{"formula": "AgAlSe2", "sg": "P-4m2, tetragonal", "xc": "HSE", "mean atomic volume [Å^3/atom]": 24.7, "experimental value": "AgAlSe2 (I-42d): volume 23.83 Å³/atom (diffraction)"}
{"formula": "Ce2CoNiN", "sg": "P4/mmm, tetragonal", "xc": "GGA-PBEsol", "unit cell dimension a [Å]": 4.839, "lattice parameter c [Å]": 3.567, "theoretical density [g/cm³]": 8.186, "mean nearest-neighbour distance [Å]": 2.283, "mean interatomic distance between cerium and its 2 nearest neighbouring atoms [Å]": 2.420}
{"formula": "Mg6RhBi2", "sg": "P-62m, hexagonal", "case": "(10-10)-oriented surface, 7.0 Å thick layer", "xc": "HSE", "remark": "doubtful: it includes the strain energy of another functional's geometry", "surface energy per unit area [J m⁻²]": 0.48}
{"formula": "MoBiF6", "sg": "R-3", "xc": "GGA-PBEsol", "electron band mass [m₀]": 0.80}
{"formula": "Hf4CN3", "sg": "C2/m, monoclinic", "case": "neutral C monovacancy, 48-atom supercell, referenced to the pure elements", "xc": "GGA-PBEsol", "energy of formation [eV]": 1.87}
{"formula": "In2SbTe", "sg": "P4/mmm", "xc": "r2SCAN+D4", "density of states N(E) averaged over approximately EF ± 0.2 eV [states/eV per atom]": 0.304, "avg. Fermi velocity vF [10⁵ m/s]": 10.62}
{"formula": "Zn2WO4", "sg": "C2/c, monoclinic", "case": "P-on-O substitution (3-fold site), on 1 of 16 sublattice sites", "xc": "r²SCAN", "average of the 3 shortest interatomic distances from the doping site [Å]": 2.334, "atomic volume change ΔΩ/Ω0 [%]": 2.577}
{"formula": "La2NiAgZn", "sg": "P2_1/m, monoclinic", "case": "(010)-oriented surface, 4.5 Å thick layer", "xc": "HSE", "electron work function [eV]": 2.83}
{"formula": "RbCrVCl6", "case": "(11-20) film, about 9 Å thick, with I for the outermost Cl", "xc": "r²SCAN", "magnetization M [μB per atom]": 0.67}
{"formula": "Sc4NiCu3", "sg": "P4/mmm, tetragonal", "case": "(110)-oriented surface, 4.5 Å thick layer", "xc": "HISS", "density of states N(E) averaged over approximately EF ± 0.2 eV [states/eV per atom]": 0.636}
{"formula": "Zr2CuP", "sg": "Amm2, orthorhombic", "xc": "r2SCAN+D3(BJ)-ATM", "density of states N(E) averaged over approximately EF ± 0.4 eV [states/eV per atom]": 0.571}
{"formula": "ScHf2Zr4Ti", "sg": "P4/mmm, tetragonal", "case": "Pb-on-Ti substitution, on 1 of 4 sublattice sites", "xc": "r²SCAN", "substitutional energy [eV]": -1.08}
{"formula": "HgBiAs", "case": "(11-20) film, about 8 Å thick", "xc": "HSE12s", "calculated lowest direct bandgap [eV]": 1.127}
{"formula": "CaPdRuGe2", "sg": "I-4m2, tetragonal", "case": "Cu-on-Pd substitution, on 1 of 5 sublattice sites", "xc": "r²SCAN", "density of states N(E) averaged over approximately EF ± 0.4 eV [states/eV per atom]": 0.419}
{"formula": "TiTaNb2Co8", "sg": "P3m1, trigonal", "case": "Pt-on-Co substitution (site 4 of 4), on 1 of 24 sublattice sites", "xc": "r²SCAN", "remark": "doubtful", "unit cell dimension a [Å]": 4.796, "lattice parameter c [Å]": 7.790, "average of the 6 shortest interatomic distances from the doping site [Å]": 2.503, "atomic volume change ΔΩ/Ω0 [%]": 1.352}
{"formula": "ordered In0.5Ga0.5Se", "sg": "C2/m, monoclinic", "xc": "MACE-MPA-0+D3(BJ) (machine-learned potential)", "B0 [GPa]": 33}
{"formula": "Ti3MoRuCo", "sg": "P4mm, tetragonal", "case": "neutral Ti monovacancy (next to 4 Co, 4 Ru and 6 Ti), 24-atom supercell, referenced to the pure elements", "xc": "r²SCAN", "energy of formation [eV]": 3.38}
{"formula": "Sc5Te2", "sg": "Cmcm, orthorhombic", "case": "neutral Te interstitial, Sc-rich case, periodic cell with 28 atoms", "xc": "r²SCAN", "energy of formation [eV]": 5.25}
{"formula": "Ta2RuAl3", "sg": "P6_3/mmc, hexagonal", "case": "(10-10)-oriented surface, 8.8 Å thick layer", "xc": "r2SCAN+SOC", "electron work function [eV]": 4.09}
{"formula": "La3Pt2NiSn3", "case": "(10-10) film, about 13 Å thick (on the ordered crystal's own axes), with Y for the outermost La", "xc": "r²SCAN", "electron work function [eV]": 3.37}
{"formula": "Nb3W", "sg": "R-3m, rhombohedral", "case": "neutral Nb monovacancy, 32 atoms per supercell", "xc": "HSE", "density of states N(E) averaged over approximately EF ± 0.4 eV [states/eV per atom]": 0.865}
{"formula": "Mn2ZnO6", "sg": "P-31m", "case": "neutral O vacancy, 27-atom cell", "xc": "PBEsol+DMFT", "maximum PM-phase persistent d-shell moment [Bohr magnetons]": 2.750, "largest instantaneous d-shell moment m_inst [Bohr magnetons]": 3.013}
{"formula": "L12 FePd3", "sg": "Pm-3m", "case": "Ag substituting for Fe, 1 in 8", "xc": "r²SCAN", "remark": "doubtful", "total spin moment per cell [Bohr magnetons]": 30.66}
{"formula": "TiVSn2S8", "sg": "P2/m, monoclinic", "xc": "HSE06+D3(BJ)", "remark": "doubtful", "calculated energy band gap [eV]": 0.49}